Computed values

cubic GdB6 (No. 221); HSEsol; lattice constant a 4.076 Å; vs observed: a = 4.12 Å (D2_1 (CaB6 type))
orthorhombic PdAg2O2 (No. 71); DFT-PBEsol; energy of formation -0.21 eV/atom
orthorhombic ScNdO3 (No. 62); revTPSS; isotropic shear modulus 84.8 GPa; isotropic Young's modulus 218 GPa; isotropic Poisson's ratio 0.284; elastic constant C11 277 GPa; elastic constant C12 111 GPa; elastic constant C13 128 GPa
Li2SiO3 (Cmc21); DFT-r2SCAN; volume 9.8 Å³/atom; vs observed: volume = 9.84 Å³/atom (diffraction)
rutile-type CoF2; rev-vdW-DF2; bulk modulus 110 GPa; vs observed: bulk modulus = 102 GPa
tetragonal MoNa3O4Cl (No. 129), r2SCAN-optimized structure; DD-RSH-CAM with spin-orbit coupling; theoretical band gap 8.47 eV
full-Heusler FeCo2Si; revPBE; energy of formation -0.34 eV/atom; vs observed: formation enthalpy = -154 kJ/mol (powder, 298 K, high-temperature direct synthesis calorimetry)
orthorhombic ThBa3Se7 (No. 44); DFT-r2SCAN; lattice constant a 5.858 Å; lattice constant b 12.574 Å; lattice constant c 9.602 Å
A15 IrNb3; BLYP; energy of formation -0.44 eV/atom
B2 TlCl; DFT-HSE06; theoretical band gap 2.94 eV; vs observed: band gap = 3.2 eV (single crystal, luminescence excitation spectra)
rock-salt MgS (Fm-3m); revPBE; static permittivity 17.2; vs observed: static permittivity = 11 (rock salt)
scheelite-type MoBaO4 (No. 88); vdW-DF2; elastic constant C33 82.8 GPa; elastic constant C44 27.8 GPa; elastic constant C66 31.7 GPa
orthorhombic Sn2ZnNa2S6 (No. 43); B3LYP; energy of formation -0.84 eV/atom
tetragonal LaOBr (No. 129), r2SCAN-optimized structure; DD-RSH-CAM with spin-orbit coupling; theoretical least direct gap 6.24 eV; vs observed: band gap = 5.35 eV (powder, diffuse reflectance)
orthorhombic KCN (No. 59); BEEF-vdW; isotropic shear modulus 5.70 GPa; isotropic Young's modulus 15.3 GPa; isotropic Poisson's ratio 0.341
altaite (PbTe), r2SCAN+rVV10 optimized structure; G0W0 from r2SCAN; theoretical least direct gap 1.24 eV; vs observed: smallest direct gap = 0.32 eV (rocksalt, 300 K, direct)